Simulation summary

| Formula | Symmetry | Method | Static relative permittivity | experiment |
|---|---|---|---|---|
| monoclinic neodymium tantalate | P2_1 | DFT-PBEsol | 34.2 | NdTaO4 (M-type fergusonite, I2/a, C2/c): static permittivity 18.7 (ceramic, 300 K, infrared reflectivity fit) |
| Cs2LiAlF6 | P-3m1 | r²SCAN+rVV10 | 6.5 | - |
| KHfF5 | Cmcm | DFT-r2SCAN | 5.8 | - |
| orthorhombic TlPbBr2Cl | Cmcm | r²SCAN+rVV10 | 18.7 | - |
| tetragonal KBe4As3 | P4/mmm | DFT-r2SCAN | 14.8 | - |
| monoclinic NaSbSe2 | C2/c | DFT-r2SCAN | 29.8 | - |
| monoclinic ordered Hf0.5Zr0.5O2 | P2_1 | DFT-r2SCAN | 23.6 | Hf0.5Zr0.5O2 (alloy, mixed orthorhombic/tetragonal): static permittivity 61 (298 K, 10 nm ALD film, oxygen-deficient (0.1 s ozone dose), 1 kHz, zero bias, small-signal capacitance) |
| PdTeO3 | C2/m | r²SCAN+rVV10 | 8.1 | - |
| orthorhombic bismuth selenobromide | Pnma | r²SCAN+rVV10 | 33.3 | - |
| orthorhombic CsHgScSe3 | Cmcm | DFT-r2SCAN | 34.8 | - |
| monoclinic PbICl3 | C2/m | r²SCAN+rVV10 | 17.7 | - |
| BaCaGa4O8 | Imm2 | DFT-r2SCAN | 11.3 | - |